Computed values

formula	symmetry	system	theory	remark	result	experiment
Mn₃HgSTe₃	P3m1, no. 156	-	PBEsol	-	formation energy per atom 0.0 eV per atom	-
CsPbBr2Cl	P4/mmm	-	r2SCAN	-	computed E_gap 2.1 eV	CsPbBr2Cl (phase not stated): band gap 2.57 eV (polycrystal)
L12 AgPt₃	-	under uniaxial strain of -4.5% in the [001] direction	PBEsol	-	V/N 15 Å³ per atom	unstrained AgPt3 (Pm-3m): volume 14.83 Å³/atom (diffraction)
ordered Rb₀.₅K₀.₅CaF₃	Fm-3m, no. 225	-	vdW-DF2	without LO-TO splitting	highest-frequency Γ mode without LO–TO splitting 470 1/cm	-
fluorite-type CoSi2	Fm-3m	+2% biaxial strain in the (001) plane	RPBE	-	V/N 13 Å³ per atom	unstrained CoSi2 (Fm-3m): volume 12.87 Å³/atom (diffraction)
CoFe	P4/mmm, no. 123	constrained to the CoPt lattice	PBEsol	-	near-Fermi-level density of states (DOS, window half-width ≈ 0.2 eV) 1.272 states/eV per atom; average electron speed at the Fermi level 2.922 10⁵ m/s; near-EF spin polarization -74.31 %; largest local magnetic moment (spin contribution) 2.753 μB; unscreened plasma energy averaged over polarisation directions 6.220 eV; ωp (basal plane) 6.281 eV	unstrained CoFe (Pm-3m): ordered moment 2.9 μB (for Fe)
WPt	Pmma, no. 51	-3% isotropic strain within the (100) plane	r2SCAN	-	distance from Pt to its farthest first-shell neighbor 2.776 Å; out-of-plane strain normal to (100) 1.746 %	-
Li₂Ag₃	I4/mmm, no. 139	+1.6% isotropic strain within the (001) plane	PBEsol	-	energy relative to the unstrained structure 1.336 meV per atom; average in-plane stress (tensile positive) 0.920 GPa	-
cubic sodium tetraselenoantimonate	I-43m, no. 217	+2.4% equibiaxial strain in (001), other strain components zero	PBE+D3(BJ)	-	energy relative to the unstrained structure 4.450 meV per atom; average in-plane stress (tensile positive) 1.211 GPa	-
CsInPb2F6	R3	-	PBE	-	V/N 23 Å³ per atom	-
LaCoIn2	Cmcm	-	PBE	-	a-axis lattice constant 4.314 Å; b-axis length 17.38 Å; c 10.01 Å	-
K₂Fe₃Ge₅O₁₄	P-1, no. 2	-	PBE+U	-	computed lowest unoccupied minus highest occupied band energy on the Brillouin-zone sampling grid (can exceed the band gap, 0 if smaller than 0.1 eV) 1.20 eV	-